compound; symmetry; system; theory; remark; V/N [Å^3/atom]; observed
tetragonal Al4 Ga1 N2 P3; I-4m2, #119; +1% uniaxial deformation along [001]; PET-OMAD-S (machine-learned potential); -; 15.8; -
cubic Ag3 Co5 Sn4 Zr4; P-43m, #215; -; PET-OMat-S (machine-learned potential); -; 17.1; -
tetragonal Al8 Ni3 Rh3 Ru2; P4/mmm, #123; -; HSEsol; -; 12.4; -
monoclinic C26H28N4O2; P2_1/c, #14; P = 0.5 GPa; r2SCAN+D3(BJ); doubtful: the cell isn't fully relaxed; 8.5; C26H28N4O2 (P21/c) at ambient pressure: volume = 9.32 Å³/atom (243 K, diffraction)
hexagonal Ag2 Hf1 O4 Pb1; P-6m2, #187; -; PET-OMat-S (machine-learned potential); -; 17.1; -
monoclinic In2 S2 Sc1 Si1; C2/c, #15; P = 1 GPa; DFT-PBEsol; -; 21.0; -
Ag2NiGeSe4; Pmn21; -; DFT-HSE06; doubtful: it relaxed to a cell whose proportions differ from the given one's by over 8%; 23.8; -
rhombohedral C2 Ge1 Si1; R3m, #160; -; rev-vdW-DF2; -; 12.1; -
tetragonal Ba2 Li1 O6 Pt1; I4/mmm, #139; -; PET-OMAD-S (machine-learned potential); -; 13.0; -
tetragonal Cd1 S4 Sn4 Te1; I4/m, #87; -; SevenNet-l3i5 (machine-learned potential); -; 25.7; -
BaCuO2; P4/nmm; -; BEEF-vdW; doubtful; 15.4; -
orthorhombic K1 La1 O6 Ti2; Amm2, #38; input geometry with Cm symmetry; MACE-MPA-0 (machine-learned potential); -; 12.3; -